{"compound": "Ca2AlSb", "space_group": "#38", "method": "PET-OMAD-S (machine-learned potential)", "wavenumber of the lowest-lying optical phonon at the Brillouin zone centre (negative if imaginary) [cm⁻¹]": 95.00}
{"compound": "ScInB2O6", "space_group": "R-3", "system": "+2.4% uniaxial strain along [1-100]", "method": "GGA-PBEsol", "computed smallest valence-to-conduction band gap at the same k-point [eV]": 4.221}
{"compound": "Cs4CdPb3Br12", "space_group": "Im-3m", "system": "+1.2% biaxial strain in the (001) plane", "method": "PET-OMat-S+D3(BJ) (machine-learned potential)", "ΔE vs. the undeformed cell [meV/atom]": 1.831, "avg. in-plane stress (+ = tension) [GPa]": 0.598}
{"compound": "rutile hafnia", "space_group": "#136", "method": "r²SCAN", "computed smallest valence-to-conduction band gap at the same k-point [eV]": 4.524, "experiment": "HfO2 (monoclinic, P21/c): smallest direct gap 5.61 eV (powder, 300 K, diffuse reflectance)"}
{"compound": "Sc3TaO7", "space_group": "#20", "method": "GGA-PBE", "remark": "doubtful", "hole conductivity effective mass (directional harmonic mean) [m_e]": 1.994}
{"compound": "SiO2", "space_group": "Fd-3m", "system": "at 4.5 GPa", "method": "rev-vdW-DF2", "cell volume per atom [Å³ per atom]": 17, "experiment": "SiO2 (Fd-3m) at ambient pressure: volume 15.04 Å³/atom (diffraction)"}
{"compound": "Sn3GeSi2N8", "space_group": "Pm", "system": "+2.4% biaxial strain in the (001) plane, other dimensions held", "method": "MACE-MPA-0 (machine-learned potential)", "ΔE vs. the undeformed cell [meV/atom]": 13.12, "avg. in-plane stress (+ = tension) [GPa]": 6.166}
{"compound": "Ti2Co3Ag", "space_group": "#166", "method": "EAM (force field)", "elastic stiffness c44 [GPa]": 45.02, "Voigt-Reuss-Hill Poisson ratio ν_VRH": 0.344, "longitudinal sound speed in the polycrystalline material [km/s]": 5.417, "vt (polycrystal) [km/s]": 2.645, "Debye temperature from elastic constants [K]": 363.1}
{"compound": "SnGeSi2O8", "space_group": "#71", "system": "uniaxially strained by +1% along [100]", "method": "r²SCAN", "length of lattice vector a [Å]": 5.794, "b lattice parameter [Å]": 6.109, "lattice parameter c [Å]": 6.285, "density ρ [g/cm³]": 5.606, "mean nearest-neighbour distance [Å]": 1.822, "shortest Ge–neighbor distance in the first coordination shell [Å]": 1.869}
{"compound": "ZrFeH2", "space_group": "#63", "method": "MACE-MPA-0 (machine-learned potential)", "Debye temperature from elastic constants [K]": 442.5}
{"compound": "InGa5Te5Se", "system": "nanosheet, isotropic in-plane strain of +1.5%", "method": "GGA-PBEsol", "computed band-gap energy [eV]": 1.4}
{"compound": "Sb4Se3Te3", "space_group": "#6", "method": "DFT-LDA", "computed smallest valence-to-conduction band gap at the same k-point [eV]": 0.450}
{"compound": "AgCu5Sn2", "space_group": "#6", "method": "GGA-PBE", "density of states within about 0.2 eV of the Fermi energy [states/eV per atom]": 0.263}
{"compound": "PbZrO3", "space_group": "P4mm", "method": "PW91", "cell volume per atom [Å³ per atom]": 15, "experiment": "PbZrO3 (Pbam): volume 14.25 Å³/atom (300 K, diffraction)"}
{"compound": "MgAu2PbSn2", "space_group": "#160", "method": "r²SCAN", "density of states within about 0.2 eV of the Fermi energy [states/eV per atom]": 0.406}
{"compound": "InAl2N3", "space_group": "#156", "system": "uniaxially strained by +3% along [11-20]", "method": "GGA-PBE", "wavenumber of the lowest-lying optical phonon at the Brillouin zone centre (negative if imaginary) [cm⁻¹]": 105.3}
{"compound": "hexagonal Sb2Te", "space_group": "#164", "system": "(0001)-plane biaxial strain: -0.5%", "method": "PBE+D3(BJ)", "length of lattice vector a [Å]": 4.285, "lattice parameter c [Å]": 17.30, "density ρ [g/cm³]": 6.719, "mean nearest-neighbour distance [Å]": 2.987, "shortest Te–neighbor distance in the first coordination shell [Å]": 3.010, "longest Te–X distance (X = first-shell neighbor) [Å]": 3.397, "experiment": "unstrained Sb2Te (P-3m1): a = 4.272, c = 17.633 Å"}
{"compound": "MnFeCoSn", "space_group": "F-43m", "method": "DFT-LDA", "net magnetization [μB/atom]": 1.0, "experiment": "saturation moment per atom 1.025 μB (5 K, SQUID-VSM magnetometry)"}
{"compound": "IrCu3Al8", "space_group": "#21", "system": "(001)-plane biaxial strain: +1%", "method": "SCAN", "computed band-gap energy [eV]": 0.0}
{"compound": "In2Ga3P5", "space_group": "#160", "method": "AM05", "hole conductivity effective mass (directional harmonic mean) [m_e]": 0.215}
{"compound": "lead(II) selenide", "system": "nanosheet", "method": "HSE", "computed smallest valence-to-conduction band gap at the same k-point [eV]": 1.684}
{"compound": "SnSi3C4", "space_group": "#215", "system": "uniaxially strained by -3.6% along [111]", "method": "PBE+D3", "ΔE vs. the undeformed cell [meV/atom]": 21.62, "uniaxial normal stress (compression negative) [GPa]": -16.63}
{"compound": "TiSiC2", "space_group": "P3m1", "method": "DFT-LDA", "electron band mass [m_e]": 0.90}
{"compound": "LaYTi2O6", "space_group": "#123", "system": "6 GPa", "method": "MACE-MPA-0 (machine-learned potential)", "cell volume per atom [Å³ per atom]": 12}
{"compound": "ScGe2SbTe5", "space_group": "#156", "method": "r2SCAN0", "computed band-gap energy [eV]": 1.2}
{"compound": "Sn3Si5", "space_group": "#160", "method": "PET-MAD-S 1.6 (machine-learned potential)", "GH [GPa]": 35.05, "VRH-averaged elastic modulus E [GPa]": 88.92, "elastic stiffness c11 [GPa]": 115.5, "elastic stiffness c12 [GPa]": 42.11, "elastic stiffness c13 [GPa]": 33.78, "elastic stiffness c33 [GPa]": 126.3}
{"compound": "CoMoS2Se2", "system": "sheet, -1.5% uniaxial strain in its plane, at right angles to a shortest lattice vector", "method": "GGA-PBE", "length of lattice vector a [Å]": 3.167, "b lattice parameter [Å]": 5.744, "mean nearest-neighbour distance [Å]": 2.346, "geometric thickness (center to center of the outermost atoms) [Å]": 3.202, "shortest Co–neighbor distance in the first coordination shell [Å]": 2.258, "longest Co–X distance (X = first-shell neighbor) [Å]": 2.462}
{"compound": "BaPbNb2O6", "space_group": "#123", "system": "P4/mmm ordering, 67% unlike pairs", "method": "GGA-PBEsol", "density of states within about 0.4 eV of the Fermi energy [states/eV per atom]": 0.287, "relative energy E_rel (reference: Fm-3m ordering) [meV/atom]": 3.612}
{"compound": "PbSnTe2", "space_group": "Pmma", "system": "-1% biaxial strain in the (001) plane", "method": "optB88-vdW", "cell volume per atom [Å³ per atom]": 35}
{"compound": "SnGe2Si3N8", "space_group": "#6", "system": "(001)-plane biaxial strain: -2.4%", "method": "GGA-PBEsol", "computed band-gap energy [eV]": 2.4}
{"compound": "Hf2GeSiO8", "space_group": "#119", "system": "with the lattice vectors of Hf2SnSiO8", "method": "GGA-PBEsol", "hole conductivity effective mass (directional harmonic mean) [m_e]": 2.381}
{"compound": "Zr2SiGe", "space_group": "#47", "method": "PET-OMat-S (machine-learned potential)", "E_form [eV/atom]": -0.6}